With PBE, we obtain for an atomically thin sheet of platinum(IV) selenide an ionization energy of 5.7 eV. With PW91, we obtain for ZrNbN2 [No. 187] (remark: doubtful: it includes the strain energy of another functional's geometry) a formation energy of -1.4 eV/atom. With optB88-vdW, we obtain for a neutral N vacancy (site 1 of 2) in beta-Si3N4 [P63/m] (42-atom cell, Si-rich) (remark: doubtful: it includes the strain energy of another functional's geometry) a formation energy of 3.7 eV. With LDA, we obtain for tungsten monocarbide [No. 194] a density of states within about 0.2 eV of the Fermi level of 0.281 states/eV per atom. Calculations on InGaPSb [No. 25] with PBEsol0 (remark: doubtful: it includes the strain energy of another functional's geometry) yield an energy of mixing from Ga2PSb and In2PSb in the P-4m2 structure of 24.29 meV/atom. With PBEsol, we obtain for In3GaP4 [No. 38] a bulk modulus of 70 GPa. Calculations on double perovskite cesium sodium scandium chloride [No. 225] with PBEsol yield a lattice constant a of 10.41 Å. In experiments on it, a = 10.488 Å (X-ray powder diffraction). Calculations on Zr replacing Sc in rock-salt scandium monophosphide [No. 225] (with 12.5% zirconium) with PBEsol yield a lattice constant a of 5.248 Å, a mean distance from the doped site to its 6 nearest neighbours of 2.626 Å and a change in volume per atom of -0.314 %. Calculations on Ge6Si3C [No. 8] with PET-OMat-S (machine-learned potential) yield a formation energy of 0.2 eV/atom. Calculations on Pt4GeSi3 [Pm] with PBE yield a density of states within about 0.4 eV of the Fermi level of 0.263 states/eV per atom. With vdW-DF-cx, we obtain for chalcopyrite magnesium germanium diphosphide (remark: doubtful) a mean electron effective mass of 0.42 m_e. With PBE, we obtain for magnesium metagermanate [No. 12] (remark: without LO-TO splitting) a highest zone-center phonon frequency of 787 cm-1. In experiments on MgGeO3 (R-3), the highest zone-centre phonon is 719 cm⁻¹ (powder, 293 K, Raman spectroscopy).